B2 nickel monoaluminide by r²SCAN+rVV10 → volume 11.7 Å³ per atom [measured: volume = 11.96 Å³/atom (diffraction)]
tetragonal Bi2 Ca1 Cd1 N1 P1 Sr4 (space group P4mm, no. 99) by hybrid DFT (HSE06) → volume 30.4 Å³ per atom
hcp tin (space group P6$_3$/mmc, no. 194) by PET-MAD-S 1.6 (machine-learned potential) → volume 27.1 Å³ per atom [measured: Sn (I41/amd): volume = 27.05 Å³/atom (diffraction)]
monoclinic Cl1 Na1 O2 (space group C2/c, no. 15) by DFT (r2SCAN) → volume 14.7 Å³ per atom
BaHfF6 (space group Cmme) by hybrid DFT (HSE06) (remark: doubtful: two programs disagree under PBEsol) → volume 14.9 Å³ per atom
tetragonal Mo2 Ni1 Rh1 (space group I4/mmm, no. 139) by DFT-LDA → volume 13.3 Å³ per atom
NbIr4Al5 (space group P4/mmm) by DFT (r2SCAN) → volume 14.0 Å³ per atom
Ti2VSi2Ge (space group Cmmm) by DFT (PBEsol) → volume 14.0 Å³ per atom
tetragonal distrontium iridium tetroxide (Sr$_2$IrO$_4$) (space group I4/mmm, no. 139) by SevenNet-l3i5 (machine-learned potential) → volume 14.3 Å³ per atom [measured: Sr2IrO4 (I41/acd): volume = 13.89 Å³/atom (diffraction)]
tetragonal Cd1 Mg2 Sc1 (space group I4/mmm, no. 139) by DFT (PBEsol) → volume 21.4 Å³ per atom
monoclinic Co5 Fe2 Pd5 (space group C2/m, no. 12) by EAM (force field) → volume 12.9 Å³ per atom
Ba2AgIn2 (space group C2/m) by PET-OMAD-S (machine-learned potential) → volume 31.4 Å³ per atom
tetragonal Ni1 Rh4 (space group I4/m, no. 87) by DFT (r2SCAN) → volume 13.2 Å³ per atom
tetragonal La1 Ni4 Zn2 (space group I4/mmm, no. 139) by DFT (r2SCAN) → volume 14.1 Å³ per atom
monoclinic Co3 Sc2 Sn2 (space group Cm, no. 8) by hybrid DFT (HSE06) → volume 16.1 Å³ per atom
triclinic Pb4 S1 Te3 (space group P-1, no. 2) by DFT-LDA → volume 30.0 Å³ per atom
orthorhombic Pd1 Sr1 Zn1 (space group Pnma, no. 62) by PET-OMat-S (machine-learned potential) → volume 22.9 Å³ per atom
rhombohedral Al4 Ir1 Ni1 Rh2 (space group R-3m, no. 166) by DFT (r2SCAN) → volume 13.0 Å³ per atom
In3GaAs2Sb2 (space group Amm2) by MS2 → volume 29.9 Å³ per atom
orthorhombic Al3 Ga1 S4 Se4 Zn2 (space group P222, no. 16) by DFT (PBEsol) → volume 21.7 Å³ per atom
orthorhombic C4 Ni1 Sc3 (space group Immm, no. 71) by MACE-MPA-0 (machine-learned potential) → volume 11.1 Å³ per atom
monoclinic dibarium trisilicate (Ba$_2$Si$_3$O$_8$) (space group P2$_1$/c, no. 14) by rigid-ion Morse (force field) → volume 16.2 Å³ per atom [measured: volume = 15.64 Å³/atom (diffraction)]
monoclinic Ga2 P1 Sb1 (space group C2/m, no. 12) by PET-OMat-S (machine-learned potential) (remark: doubtful) → volume 20.7 Å³ per atom
LuH2O2Cl (space group P21/m) by DFT (r2SCAN) → volume 11.5 Å³ per atom [measured: volume = 11.46 Å³/atom (140 K, diffraction)]
tetragonal As1 Fr1 Na2 S4 (space group I-42m, no. 121) by DFT (PBEsol) → volume 28.4 Å³ per atom
orthorhombic calcium orthogermanate (Ca$_2$GeO$_4$) (space group Fddd, no. 70) by DFT (r2SCAN) → volume 13.9 Å³ per atom [measured: Ca2GeO4 (Pnma): volume = 14.46 Å³/atom (295 K, diffraction)]
ZrNbGa (space group P4/nmm) by r²SCAN+D3(BJ)-ATM → volume 18.7 Å³ per atom
K8Na3LiP4 (space group Imm2) by PET-OMat-S+D3(BJ) (machine-learned potential) → volume 28.4 Å³ per atom
tetragonal Rh1 Zr8 (space group I4/mmm, no. 139) by PET-OMat-S (machine-learned potential) → volume 21.6 Å³ per atom
tetragonal As3 Hg4 K1 (space group P4/mmm, no. 123) by DFT (r2SCAN) → volume 26.0 Å³ per atom
hexagonal Ca5 Mg1 (space group P-6m2, no. 187) by PET-OMAD-S (machine-learned potential) → volume 37.7 Å³ per atom
cubic plutonium monoantimonide (PuSb) (space group Fm-3m, no. 225) by DFT (PBEsol) → volume 28.9 Å³ per atom [measured: volume = 30.39 Å³/atom (diffraction)]